Within HSE06, S substituting for O (site 1 of 2) in Na3Ca2TaO6 in Fddd (1 in 12) is found to have a lattice constant a of 6.835 Å, a b lattice parameter of 9.574 Å, a c of 20.01 Å, an average distance from the impurity site to its closest neighbour of 2.530 Å and a per-atom volume change ΔV/V0 of 6.647 %. trigonal Pd2Ge in P31m was studied in r2SCAN, where its lattice constant a equals 6.692 Å and its c equals 3.488 Å. Bi on the S site (Bi_S) (site 8 of 8) in triclinic ordered Cd0.75Hg0.25S in P1 (1 out of 16) was studied in r2SCAN, where its lattice constant a equals 4.157 Å, its b lattice parameter equals 8.037 Å, its c equals 13.19 Å, its doped-site bond distance d_avg, averaged over the 4 nearest neighbours equals 2.812 Å and its per-atom volume change ΔV/V0 equals 2.404 %. Cu on the Co site (Cu_Co) in trigonal Ti2Co2NiSi4 in P-3m1 (doped with 12.5% copper) was studied in r2SCAN, where its lattice constant a equals 3.826 Å, its c equals 9.805 Å, its doped-site bond distance d_avg, averaged over the 8 nearest neighbours equals 2.436 Å and its per-atom volume change ΔV/V0 equals 0.807 %. Within r²SCAN+D3(BJ), I substituting for Se (site 5 of 5) in Hf3Pt2Se10 in C2/m (3.33% I) is found to have a lattice constant a of 13.89 Å, a b lattice parameter of 3.737 Å, a c of 14.10 Å, a doped-site bond distance d_avg, averaged over the 3 nearest neighbours of 2.901 Å and a per-atom volume change ΔV/V0 of 0.702 %. tetragonal MgLa2Ga2 in P4/mbm was studied in r2SCAN, where its lattice constant a equals 7.625 Å and its c equals 4.654 Å. Within r2SCAN, tetragonal MgPd4In3 in I4/mmm is found to have a lattice constant a of 4.611 Å and a c of 12.81 Å. Within HSE06, rhombohedral SrLa2RuO6 in R-3 is found to have a lattice constant a of 6.093 Å and a c of 13.74 Å. Sr on the Rb site (Sr_Rb) (site 2 of 2) in orthorhombic ordered Cs0.2Rb0.8Br in Immm (1 out of 12) was studied in r2SCAN, where its lattice constant a equals 4.969 Å, its b lattice parameter equals 7.039 Å, its c equals 24.85 Å, its doped-site bond distance d_avg, averaged over the 6 nearest neighbours equals 3.118 Å and its per-atom volume change ΔV/V0 equals 0.961 %. Within r2SCAN, S on the Te site (S_Te) (site 1 of 4) in orthorhombic Cd6HgSe3Te4 in Imm2 (1 out of 8) is found to have a lattice constant a of 4.492 Å, a b lattice parameter of 4.493 Å, a c of 43.98 Å, a doped-site bond distance d_avg, averaged over the 4 nearest neighbours of 2.578 Å and a per-atom volume change ΔV/V0 of -2.321 %. rhombohedral chromium(III) selenide in R-3 was studied in r2SCAN, where its lattice constant a equals 6.334 Å and its c equals 17.66 Å. Measurements on Cr2Se3 (R-3) find a = 6.25, c = 17.28 Å (diffraction). scheelite-type lutetium phosphate was studied in r2SCAN, where its lattice constant a equals 4.763 Å and its c equals 11.00 Å.